Simulation summary

With PBEsol, we obtain for the (11-20) facet of hexagonal diamond Si (P6_3/mmc, no. 194) (film thickness: 3.8 Å, termination: H) an ionization potential (IP) of 5.64 eV.
With PBEsol, we obtain for the (100) facet of orthorhombic ordered ZrSi0.5Ge0.5 (Pmn2_1, no. 31) (film thickness 5.7 Å) a specific surface energy of 1.87 J m-2.
With optB88-vdW, we obtain for the (110) facet of tetragonal ordered Ti0.5Zr0.5N (P4/mmm, no. 123) (film thickness 6.6 Å) a calculated band gap Eg of 0.00 eV.
With PBE+D3(BJ), we obtain for Al incorporated on the W sublattice (next to 3 S and 3 Se) in monoclinic W2NbS4Se2 (Cm, no. 8) (25% Al doping) a density of states within about 0.4 eV of the Fermi energy of 0.393 states/eV per atom.
Calculations on As substituting for Si (site 2 of 2) in 6R-CaSi2 (R-3m) (1 in 16) with PBEsol yield a density of states within about 0.4 eV of the Fermi energy of 0.267 states/eV per atom.
Calculations on L11 NiCu (R-3m) with PBE (remark: doubtful) yield a density of states within about 0.4 eV of the Fermi energy of 0.967 states/eV per atom and a maximum atom-resolved spin moment of 0.086 μ_B.
With WC, we obtain for rhombohedral In3ScO6 (R3, no. 146) an electron effective mass of 0.25 m_e.
Calculations on the (001) facet of rock-salt HfN (Fm-3m, no. 225) (film thickness 6.8 Å) with PET-OMAD-S (machine-learned potential) yield a specific surface energy of 1.40 J m-2.
Calculations on monoclinic ZnSn2O3 (P2_1/m, no. 11) with r2SCAN+D3(BJ) yield a bulk modulus K of 36 GPa.
With PBE, we obtain for the (10-10) facet of trigonal AlIn2P3 (P-3m1, no. 164) (film thickness 9.9 Å) a specific surface energy of 0.49 J m-2.
Calculations on the (110) facet of chalcopyrite AlAgTe2 (film thickness 11.0 Å) with HSE06@PBE yield a calculated Eg^dir of 2.226 eV. As measured, bulk AlAgTe2 (I-42d) has a band gap of 2.27 eV (300 K, room-temperature measurement quoted from Tell et al.).
Calculations on the (100) facet of tetragonal NiCuSrAs2 (I-4m2, no. 119) (film thickness 4.1 Å) with PBEsol (remark: doubtful) yield a density of states within about 0.2 eV of the Fermi energy of 0.324 states/eV per atom.
With PBE, we obtain for the (110) facet of Heusler Co2FeGe (Fm-3m, no. 225) (film thickness 4.1 Å) a spin polarization P close to the Fermi level of -44.87 % and a maximum atom-resolved spin moment of 2.888 μ_B.
Calculations on a neutral Cd-on-Cr antisite in spinel Cr2CdSe4 (28-site supercell) with LDA yield a total spin moment per cell of 20 μ_B and a maximum atom-resolved spin moment of 3.274 μ_B.
Calculations on a neutral vacancy on the Ni sublattice (next to 3 Cd, 2 Ni and 6 Ti) in hexagonal CdNiTi (P-62m, no. 189) (27-site supercell) with r2SCAN yield a density of states within about 0.4 eV of the Fermi energy of 0.924 states/eV per atom.
Calculations on a sheet of Janus PtSSe (P3m1) (2 layers) with LDA yield a calculated Eg^dir of 0.887 eV.
With optB88-vdW, we obtain for hexagonal Ru3LaSiGe (P6_3/mmc, no. 194) (remark: doubtful: it includes the strain energy of another functional's geometry) a heat of formation of -0.39 eV/atom.
With PBEsol, we obtain for the (110) facet of Heusler SnFe2Ti (Fm-3m, no. 225) (film thickness 6.3 Å) (remark: doubtful) an average nearest-neighbor distance of 2.480 angstrom, a z_max − z_min of the slab's atomic positions of 4.737 angstrom and a shortest interatomic contact of 2.413 angstrom.
Calculations on the (11-20) surface of YScAlN3 (P3m1) (4.8 Å film) with r2SCAN yield an ionization potential (IP) of 3.47 eV.
With HSE06, we obtain for the (11-20) facet of lonsdaleite Ge (film thickness: 12.0 Å, termination: H) an ionization potential (IP) of 4.74 eV.
Calculations on the (10-10) facet of ZnO (film thickness 11.4 Å) with PBE yield a conduction band minimum below the vacuum level of 4.90 eV. Measurements on it find an electron affinity of 4.6 eV (single crystal, (10-10) face, sputtered and annealed, extrapolated to time zero after annealing, ARUPS).
Calculations on monoclinic ordered AlP0.5As0.5 (Pm, no. 6) with RPBE yield an electron effective mass of 0.32 m_e.
With HSE06@PBE, we obtain for a neutral P-on-Al antisite (next to 4 As) in tetragonal Al3PAs2 (I-4m2, no. 119) (30-site supercell) a calculated largest gap near EF of 1.358 eV and a calculated HOMO-LUMO gap of 0.541 eV.
With HSE06@PBE, we obtain for Al substituting for Cd in a sheet of CdI2 (under +2.25% of biaxial strain in its plane, 14.3% Al) a calculated largest gap near EF of 2.275 eV, a calculated HOMO-LUMO gap of 0.892 eV and a maximum atom-resolved spin moment of 0.259 μ_B.